First-principles data

Compound  Space group  System  Method  Remark  Conduction band minimum below the vacuum level [eV]  measured
cinnabar-type HgSe  -  (10-10) surface plane, 13.5 Å film  r2SCAN+rVV10  -  4.72  -
monoclinic Ga4AlAs4Sb  Cm  (010) surface plane, 4.1 Å film  GGA-PBE  -  3.47  -
rhombohedral SbI3  -  2D sheet, 3 layers  LDA  -  4.20  -
GaSe  -  2D sheet  PBE+D3  -  3.81  -
trigonal CdZnO2  P3m1  (11-20) surface plane, 8.4 Å film  LDA  -  5.07  -
Hf2TiS6  -  2D sheet  GGA-PBEsol  -  5.50  -
3C-SiC  F-43m  (110) surface plane, 4.6 Å film, hydrogen-capped  GGA-PBE  -  2.53  -
trigonal Pb3STe2  P-3m1  (10-10) surface plane, 15.6 Å film  GGA-PBE  -  3.99  -
WMo2S6  -  2D sheet  LDA  -  4.41  -
rhombohedral CaAsTe3  R-3  2D sheet, 3 layers  HSE06@PBE  -  4.63  -
rhombohedral CsICl2  R-3m  (11-20) surface plane, 6.0 Å film  LDA  -  4.02  -
Bi2Br5Cl  -  2D sheet  GGA-PBEsol  doubtful  4.25  -
trigonal SrSnMoO6  P312  (11-20) surface plane, 5.3 Å film  GGA-PBEsol  -  5.53  -
rhombohedral LaAlH6  R-3m  (11-20) surface plane, 12.9 Å film  GGA-PBE  -  3.08  -
diamond cubic Si  Fd-3m  (110) surface, 11.5 Å film, hydrogen-capped  GGA-PBEsol  -  3.79  -
tetragonal Ga4AlN5  I-4  (100) surface plane, 3.5 Å film  GGA-PBEsol  -  4.30  -
TiO2(B)  -  (110) surface plane, 10.6 Å film  HSE06  -  3.89  TiO2 (phase not stated): electron affinity 4.8 eV (single crystal, (110) face, derived from measured work function minus bulk Fermi level depth, UPS and conductivity)
chalcopyrite CuGaSe2  I-42d  (110) surface plane, 8.0 Å film  GGA-PBE  -  4.13  CuGaSe2 (I-42d): electron affinity 4 eV
rutile GeO2  P42/mnm  (001) surface, 11.6 Å film  r²SCAN  -  6.04  -
trigonal CdZn2S2Se  P3m1  (11-20) surface plane, 5.9 Å film  r²SCAN  -  3.67  -
zinc-blende BP  F-43m  (110) surface, 16.1 Å film  GGA-PBE  -  5.11  -
trigonal HfSSe  P3m1  2D sheet, 1 layer  HSE06@PBE  -  4.66  -
rhombohedral MgZnO2  R-3m  (11-20) surface plane, 6.0 Å film  GGA-PBE  -  3.89  -
rhombohedral Mg4SiGe  R-3m  (11-20) surface plane, 9.0 Å film  MS2  -  3.17  -
α-MoO3  Pnma  2D sheet, 2 layers  LDA  -  7.10  MoO3 (Pnma): electron affinity 6.4 eV
Pt4S4TeSe3  -  2D sheet  GGA-PBEsol  doubtful  4.95  -
trigonal TiSiC2  P3m1  (11-20) surface plane, 9.7 Å film  r²SCAN  -  3.21  -
GaS  -  Sb substituting for S in a sheet, 1 in 18  GGA-PBE  doubtful  5.72  -
wurtzite ZnSe  P63mc  (10-10) surface plane, 10.5 Å film  LDA  -  4.32  ZnSe (F-43m): electron affinity 4.09 eV (300 K)
SiO2  -  (0001) film, about 9 Å thick, with Se for the outermost O  WC  -  4.07  -
orthorhombic ZrSe2  Pca21  (100) surface plane, 13.3 Å film  GGA-PBE  -  3.25  ZrSe2 (P-3m1): electron affinity 5.02 eV ((001) face, photoemission threshold minus known band gap)
WZ AlAs  -  (11-20) surface plane, 4.0 Å film  RPBE  -  3.41  AlAs (zincblende, F-43m): electron affinity 3.5 eV (298 K)